Computed values

Compound	Space group	System	Functional	Result	experimental value
DyCo(CN)6·4H2O	No. 63	-	r²SCAN+rVV10	hole mass (along c) 2.9 m_e; hole mass (along a) 3.0 m_e; hole mass (along b) 24 m_e	-
Nb7Te12	No. 12	-	r²SCAN+rVV10	elastic constant (C46) -0.1 GPa	-
WMo2Te2S4	No. 156	-	r²SCAN+rVV10	states at the Fermi level 0.065 per eV per atom	-
Co3MnN4	No. 121	-	HSE06 hybrid DFT	calculated band gap 0.0 eV	-
ScHf2Fe4Si4	C2/m	-	r2SCAN meta-GGA	energy of formation -0.6 eV per atom	-
La2IrPt3Ga4	No. 115	-	r2SCAN meta-GGA	field gradient Vzz (La) 3.99 ×10²¹ V/m²; field gradient's asymmetry (La) 0.20; quadrupole coupling size (La) 19.9 MHz; highest NQR line (La) 4.24 MHz	-
YAu2Al2	P4/nmm	-	r2SCAN meta-GGA	mean Bader basin volume (Y) 16.5 Å³; mean Bader basin volume (Au) 32.1 Å³; mean Bader basin volume (Al) 8.3 Å³	-
BaLaCuRuO6	No. 1	-	r2SCAN meta-GGA	elastic constant (C24) 13.4 GPa; elastic constant (C25) 1.0 GPa; elastic constant (C26) -7.3 GPa; elastic constant (C34) 4.9 GPa; elastic constant (C35) -3.8 GPa; elastic constant (C36) -0.5 GPa	-
Nb2MoSe4S2	No. 160	-	r²SCAN+rVV10	electrons per atom (filled shells, S 3p) 4.3; band centre from the Fermi level (filled shells, S 3p) -3.94 eV	-
Tl3SmSc2Te6	C2/m	-	r²SCAN+rVV10	electron density of states mass 4.0 m_e; effective density of conduction states at 300 K 2e+20 per cm³; distance to the next conduction band 0.03 eV; hole mass 0.21 m_e; hole density of states mass 0.21 m_e; effective density of valence states at 300 K 2.4e+18 per cm³	-
C10H18AgN3O6	P-1	-	HSE06 hybrid DFT	calculated least direct gap 2.00 eV; calculated band gap with spin-orbit coupling 2.00 eV	-
K5CuTeS2	No. 123	-	r²SCAN+rVV10 shifted to the HSE06 gap	refractive index at 589 nm (across c) 1.83; refractive index at 589 nm (along c) 1.91	-
CaNi4Si2	No. 136	-	r2SCAN meta-GGA	absorption of a small sphere in water (400 to 700 nm) 21 μm²/μm³; absorption of a small sphere in water (700 to 1350 nm) 4.3 μm²/μm³	-
MgZn2Sb2	P-3m1	-	r2SCAN meta-GGA	mean Bader charge (Mg) 1.58 e; mean Bader charge (Zn) 0.38 e; mean Bader charge (Sb) -1.18 e	-
La2Co3	No. 71	-	r2SCAN meta-GGA	volume 20 Å³ per atom	La2Co3 (Cmce): volume = 19.59 Å³/atom (diffraction)
Zr3Ni2PtAl3	P-62m	-	r2SCAN meta-GGA	mean interband ε2 from 800 to 2500 nm 35	-
Ba(IO3)2	C2/c	-	r2SCAN meta-GGA	mean Bader charge (Ba) 1.70 e; mean Bader charge (I) 2.65 e; mean Bader charge (O) -1.17 e	-
La2Pd2Se	No. 166	-	r²SCAN+rVV10	interband ε2 (3 eV) 14; interband ε2 (5 eV) 7.5	-
Sr3Ga2Ge3	No. 63	-	r2SCAN meta-GGA	plasma frequency 1.79 eV; rms Fermi velocity 3.95 ×10⁵ m/s; resistivity times mean free path 64.2 ×10⁻¹⁶ Ω m²; lowest plasma frequency 1.29 eV; highest plasma frequency 2.11 eV; resistivity times mean free path along best axis 45.9 ×10⁻¹⁶ Ω m²	-
TiRhGa2	No. 63	-	r2SCAN meta-GGA	electrons per atom (filled shells, Ti 3d) 2.8; band centre from the Fermi level (filled shells, Ti 3d) -1.59 eV; electrons per atom (filled shells, Rh 4d) 8.4; band centre from the Fermi level (filled shells, Rh 4d) -2.86 eV; electrons per atom (filled shells, Ga 4s) 1.0; band centre from the Fermi level (filled shells, Ga 4s) -7.12 eV	-
Ba3Fe10SnO20	No. 12	119Sn Mössbauer parameters	r2SCAN meta-GGA	isomer shift against CaSnO3 or SnO2 (Sn) 0.20 mm/s; quadrupole splitting (Sn) 0.82 mm/s; field gradient Vzz (Sn) -9.93 ×10²¹ V/m²; field gradient's asymmetry (Sn) 0.04	-
VPd15Sn4	No. 123	-	r2SCAN meta-GGA	sizes of spin moments (with spin-orbit coupling, V) 1.67 μB	-
RbSrNpBr6	No. 163	-	r²SCAN+U	electrons per atom (filled shells, Rb 4p) 6.0; band centre from the valence band top (filled shells, Rb 4p) -10.32 eV; electrons per atom (filled shells, Np 6d) 1.7; electrons per atom (filled shells, Np 5f) 4.2; band centre from the valence band top (filled shells, Np 5f) -0.29 eV; electrons per atom (filled shells, Br 4p) 5.5	-
CaVO2	No. 166	-	r²SCAN+U	volume 12 Å³ per atom	-
Cs3PuSb2Te6	No. 12	-	r²SCAN+rVV10	electrons per atom (filled shells, Cs 5p) 6.0; band centre from the valence band top (filled shells, Cs 5p) -8.99 eV; electrons per atom (filled shells, Pu 6d) 2.1; electrons per atom (filled shells, Pu 5f) 5.3; band centre from the valence band top (filled shells, Pu 5f) -0.54 eV; electrons per atom (filled shells, Sb 5s) 2.0	-
K2CuSnCl5	No. 36	-	r²SCAN+rVV10	nearest neighbours (Cu–Cl) 2.24 Å; nearest neighbours (Sn–Cl) 2.60 Å; nearest neighbours (K–Cl) 3.06 Å	-
CaMg5Pt2	No. 71	-	r2SCAN meta-GGA	width of hyperbolic range 0.00 eV; mean interband ε2 from 800 to 2500 nm 35	-
CsRb2Ca2Br7	No. 139	-	r²SCAN with spin–orbit coupling	valence spin splitting 0.00 meV; valence spin splitting coefficient α 0.00 eV Å; conduction spin splitting 0.00 meV; conduction spin splitting coefficient α 0.00 eV Å	-
LiAmCl4	No. 88	-	r2SCAN meta-GGA	mean electron mass 20.00 electron masses	-
cobalt hexafluorozirconate (CoZrF6)	No. 166	-	r²SCAN+U	electron density of states mass 8.8 m_e; effective density of conduction states at 300 K 6.6e+20 per cm³; distance to the next conduction band of its spin 1.02 eV; hole mass 31 m_e; hole density of states mass 27 m_e; effective density of valence states at 300 K 3.6e+21 per cm³	-
K2BaBe2F8	R-3m	-	r²SCAN shifted to the HSE06 gap	refractive index at long wavelengths 1.43; electronic permittivity 2.06; refractive index at 589 nm 1.44; birefringence at long wavelengths 0.006; birefringence at 589 nm 0.006; Abbe number 120	-
EuTmCuS3	No. 63	-	r2SCAN meta-GGA	site moments without the 4f moments of Tm (Eu) 6.84 μB	-